Calculated properties

La₃ScO₆ (space group P3m1) by r2SCAN (remark: doubtful: it includes the strain energy of another functional's geometry) -> formation energy -3.67 eV per atom
In2GaAlO6 (space group P-6m2) by PBE (remark: doubtful: it includes the strain energy of another functional's geometry) -> formation energy -1.94 eV per atom
ZnIn₂SnO₆ (space group P6̄m2) by r2SCAN -> formation energy -1.61 eV per atom
CsCl-type YZn by r2SCAN -> formation energy -0.41 eV per atom; vs measured: formation enthalpy -89.79 kJ/mol, or -0.4653 eV/atom (powder, 298 K, zinc vapour pressure by dew point)
TaTiN2 (space group P-6) by PBEsol -> formation energy -1.49 eV per atom
BaCaTiZrO6 (space group F-43m) by PBE -> formation energy -3.16 eV per atom
LaPbAlHfO₆ (space group F4̄3m) by LDA -> formation energy -3.19 eV per atom
Ge₄S₇Se (space group R3m) by PBE -> formation energy -0.15 eV per atom